{"compound": "Co5Si", "space_group": "Pmmn, #59", "method": "r2SCAN", "largest atomic magnetic moment [Bohr magnetons]": 1.81, "saturation magnetic polarisation Js [T]": 1.48, "absolute spin polarisation at the Fermi level [%]": 58, "ferromagnetic stabilization energy relative to the lowest competing magnetic order [meV per magnetic atom]": 52}
{"compound": "Mn2(TeO3)3", "space_group": "P212121, #19", "method": "r2SCAN", "largest atomic magnetic moment [Bohr magnetons]": 3.33, "saturation magnetic polarisation Js [T]": 0.50, "ferromagnetic stabilization energy relative to the lowest competing magnetic order [meV per magnetic atom]": 1}
{"compound": "MnFe4Co6Si", "space_group": "C2/m, #12", "method": "r2SCAN", "largest atomic magnetic moment [Bohr magnetons]": 3.34, "saturation magnetic polarisation Js [T]": 2.13, "absolute spin polarisation at the Fermi level [%]": 64, "ferromagnetic stabilization energy relative to the lowest competing magnetic order [meV per magnetic atom]": 139}
{"compound": "MnFeSb", "space_group": "P4/nmm", "method": "r2SCAN", "largest atomic magnetic moment [Bohr magnetons]": 4.15, "saturation magnetic polarisation Js [T]": 0.00, "absolute spin polarisation at the Fermi level [%]": 0.00, "ferromagnetic stabilization energy relative to the lowest competing magnetic order [meV per magnetic atom]": -57}
{"compound": "GdHfTaO6", "space_group": "Pna21, #33", "method": "HSE06", "remark": "the magnetic order is undecided", "largest atomic magnetic moment [Bohr magnetons]": 6.89, "saturation magnetic polarisation Js [T]": 0.00, "ferromagnetic stabilization energy relative to the lowest competing magnetic order [meV per magnetic atom]": 0.0}
{"compound": "Er2AgO4", "space_group": "Cmce, #64", "method": "r2SCAN", "remark": "4f moments left out", "largest atomic magnetic moment [Bohr magnetons]": 0.20, "saturation magnetic polarisation Js [T]": 0.00, "ferromagnetic stabilization energy relative to the lowest competing magnetic order [meV per magnetic atom]": -12}
{"compound": "Sr2GaV2O9", "space_group": "P21/m, #11", "method": "r2SCAN+U", "largest atomic magnetic moment [Bohr magnetons]": 0.74, "saturation magnetic polarisation Js [T]": 0.00, "ferromagnetic stabilization energy relative to the lowest competing magnetic order [meV per magnetic atom]": -2}
{"compound": "B20 MnGe", "method": "r2SCAN", "largest atomic magnetic moment [Bohr magnetons]": 3.19, "saturation magnetic polarisation Js [T]": 0.00, "absolute spin polarisation at the Fermi level [%]": 0.00, "ferromagnetic stabilization energy relative to the lowest competing magnetic order [meV per magnetic atom]": -18.9, "measured": "ordered moment = 1.81 μB (for Mn, in a model of a helix of constant moment, at 1.8 K, by neutron diffraction, on a powder), saturation moment per atom = 1 μB (cubic B20 (FeSi type), ceramic, high-field magnetisation)"}
{"compound": "MnFe3Co4", "space_group": "Im-3m, #229", "method": "r2SCAN", "largest atomic magnetic moment [Bohr magnetons]": 3.30, "saturation magnetic polarisation Js [T]": 2.39, "absolute spin polarisation at the Fermi level [%]": 63, "ferromagnetic stabilization energy relative to the lowest competing magnetic order [meV per magnetic atom]": 198}
{"compound": "AgWO4", "space_group": "P-1", "method": "r2SCAN", "largest atomic magnetic moment [Bohr magnetons]": 0.40, "saturation magnetic polarisation Js [T]": 0.00, "ferromagnetic stabilization energy relative to the lowest competing magnetic order [meV per magnetic atom]": -42}
{"compound": "Ba2AgWO6", "space_group": "I4/m", "method": "r2SCAN+U", "remark": "the magnetic order is undecided", "largest atomic magnetic moment [Bohr magnetons]": 0.35, "saturation magnetic polarisation Js [T]": 0.06, "absolute spin polarisation at the Fermi level [%]": 45, "ferromagnetic stabilization energy relative to the lowest competing magnetic order [meV per magnetic atom]": 0.0}
{"compound": "Cs2K", "space_group": "P42/mnm", "method": "r2SCAN", "largest atomic magnetic moment [Bohr magnetons]": 0.07, "saturation magnetic polarisation Js [T]": 0.00, "absolute spin polarisation at the Fermi level [%]": 0.00}
{"compound": "LaOsO3", "space_group": "Pnma, #62", "method": "r2SCAN", "remark": "the magnetic order is undecided", "largest atomic magnetic moment [Bohr magnetons]": 0.50, "saturation magnetic polarisation Js [T]": 0.18, "absolute spin polarisation at the Fermi level [%]": 79, "ferromagnetic stabilization energy relative to the lowest competing magnetic order [meV per magnetic atom]": 1}
{"compound": "Ti5Hg4", "space_group": "I4/mmm, #139", "method": "r2SCAN", "remark": "the magnetic order is undecided", "largest atomic magnetic moment [Bohr magnetons]": 0.96, "saturation magnetic polarisation Js [T]": 0.00, "absolute spin polarisation at the Fermi level [%]": 0.00, "ferromagnetic stabilization energy relative to the lowest competing magnetic order [meV per magnetic atom]": 0.0}
{"compound": "FeCoPt2", "space_group": "P4/mmm, #123", "method": "r2SCAN", "largest atomic magnetic moment [Bohr magnetons]": 3.38, "saturation magnetic polarisation Js [T]": 1.28, "absolute spin polarisation at the Fermi level [%]": 34, "ferromagnetic stabilization energy relative to the lowest competing magnetic order [meV per magnetic atom]": 23}
{"compound": "NaBiNi2Te2", "space_group": "P63/mmc, #194", "method": "r2SCAN", "remark": "the magnetic order is undecided", "largest atomic magnetic moment [Bohr magnetons]": 0.09, "saturation magnetic polarisation Js [T]": 0.02, "absolute spin polarisation at the Fermi level [%]": 12, "ferromagnetic stabilization energy relative to the lowest competing magnetic order [meV per magnetic atom]": 0.0}
{"compound": "VW12Pb", "space_group": "P4/nmm, #129", "method": "r2SCAN", "remark": "the magnetic order is undecided", "largest atomic magnetic moment [Bohr magnetons]": 1.41, "saturation magnetic polarisation Js [T]": 0.03, "absolute spin polarisation at the Fermi level [%]": 2, "ferromagnetic stabilization energy relative to the lowest competing magnetic order [meV per magnetic atom]": 1}
{"compound": "Sm2MnRhO6", "space_group": "P21/c", "method": "r2SCAN+U", "remark": "4f moments left out", "largest atomic magnetic moment [Bohr magnetons]": 3.30, "saturation magnetic polarisation Js [T]": 0.00, "ferromagnetic stabilization energy relative to the lowest competing magnetic order [meV per magnetic atom]": -8}
{"compound": "KPb6TcS24", "space_group": "Pm, #6", "method": "r2SCAN+rVV10", "remark": "the magnetic order is undecided", "largest atomic magnetic moment [Bohr magnetons]": 1.71, "saturation magnetic polarisation Js [T]": 0.06, "ferromagnetic stabilization energy relative to the lowest competing magnetic order [meV per magnetic atom]": -4}
{"compound": "Ca3Hf5C5O3", "space_group": "R3m, #160", "method": "r2SCAN", "remark": "the magnetic order is undecided", "largest atomic magnetic moment [Bohr magnetons]": 0.15, "saturation magnetic polarisation Js [T]": 0.02, "absolute spin polarisation at the Fermi level [%]": 21, "ferromagnetic stabilization energy relative to the lowest competing magnetic order [meV per magnetic atom]": 0.0}
{"compound": "Ca6Lu4CoNi15GaSi3", "space_group": "P-1, #2", "method": "r2SCAN", "remark": "the magnetic order is undecided", "largest atomic magnetic moment [Bohr magnetons]": 1.11, "saturation magnetic polarisation Js [T]": 0.02, "absolute spin polarisation at the Fermi level [%]": 3, "ferromagnetic stabilization energy relative to the lowest competing magnetic order [meV per magnetic atom]": 1}
{"compound": "O3-CoO2", "method": "r2SCAN+U+rVV10", "largest atomic magnetic moment [Bohr magnetons]": 1.04, "saturation magnetic polarisation Js [T]": 0.00, "ferromagnetic stabilization energy relative to the lowest competing magnetic order [meV per magnetic atom]": -19}
{"compound": "CsTi9In2Bi5", "space_group": "Amm2, #38", "method": "r2SCAN+rVV10", "remark": "the magnetic order is undecided", "largest atomic magnetic moment [Bohr magnetons]": 1.01, "saturation magnetic polarisation Js [T]": 0.13, "absolute spin polarisation at the Fermi level [%]": 1}
{"compound": "Bi2Ni2Co6Sn11Te11", "space_group": "P-1, #2", "method": "r2SCAN", "remark": "the magnetic order is undecided", "largest atomic magnetic moment [Bohr magnetons]": 0.21, "saturation magnetic polarisation Js [T]": 0.00, "absolute spin polarisation at the Fermi level [%]": 0.00, "ferromagnetic stabilization energy relative to the lowest competing magnetic order [meV per magnetic atom]": -2}
{"compound": "Ni3MnO5", "space_group": "C2/m, #12", "method": "r2SCAN+U", "remark": "the magnetic order is undecided", "largest atomic magnetic moment [Bohr magnetons]": 2.72, "saturation magnetic polarisation Js [T]": 0.39, "ferromagnetic stabilization energy relative to the lowest competing magnetic order [meV per magnetic atom]": -59}
{"compound": "BaSc4Nb2Te4", "space_group": "P4/mmm, #123", "method": "r2SCAN+rVV10", "largest atomic magnetic moment [Bohr magnetons]": 0.96, "saturation magnetic polarisation Js [T]": 0.00, "absolute spin polarisation at the Fermi level [%]": 0.00, "ferromagnetic stabilization energy relative to the lowest competing magnetic order [meV per magnetic atom]": -63}
{"compound": "CrOF3", "space_group": "P41, #76", "method": "r2SCAN+U+rVV10", "largest atomic magnetic moment [Bohr magnetons]": 0.89, "saturation magnetic polarisation Js [T]": 0.20, "ferromagnetic stabilization energy relative to the lowest competing magnetic order [meV per magnetic atom]": 2}
{"compound": "Zr2MnAl3", "space_group": "P63/mmc", "method": "r2SCAN", "largest atomic magnetic moment [Bohr magnetons]": 3.49, "saturation magnetic polarisation Js [T]": 0.00, "absolute spin polarisation at the Fermi level [%]": 0.00, "ferromagnetic stabilization energy relative to the lowest competing magnetic order [meV per magnetic atom]": -90.7}
{"compound": "TaWCoPb", "space_group": "P4/nmm", "method": "r2SCAN", "remark": "the magnetic order is undecided", "largest atomic magnetic moment [Bohr magnetons]": 1.28, "saturation magnetic polarisation Js [T]": 0.00, "absolute spin polarisation at the Fermi level [%]": 0.00, "ferromagnetic stabilization energy relative to the lowest competing magnetic order [meV per magnetic atom]": -2}
{"compound": "K3Pr4CuPd24O32", "space_group": "Imm2, #44", "method": "PBEsol", "remark": "4f moments left out; the magnetic order is undecided", "largest atomic magnetic moment [Bohr magnetons]": 0.22, "saturation magnetic polarisation Js [T]": 0.00, "absolute spin polarisation at the Fermi level [%]": 30, "ferromagnetic stabilization energy relative to the lowest competing magnetic order [meV per magnetic atom]": 0.0}
{"compound": "cubic BaFeO3", "space_group": "Pm-3m, #221", "method": "r2SCAN+U", "largest atomic magnetic moment [Bohr magnetons]": 3.60, "saturation magnetic polarisation Js [T]": 0.75, "absolute spin polarisation at the Fermi level [%]": 62, "ferromagnetic stabilization energy relative to the lowest competing magnetic order [meV per magnetic atom]": 30, "measured": "saturation moment per atom = 0.7 μB (cubic perovskite, powder, in a saturating field, magnetisation)"}
{"compound": "Ba35MnO36", "space_group": "P3m1, #156", "method": "r2SCAN0", "remark": "the magnetic order is undecided", "largest atomic magnetic moment [Bohr magnetons]": 4.00, "saturation magnetic polarisation Js [T]": 0.04}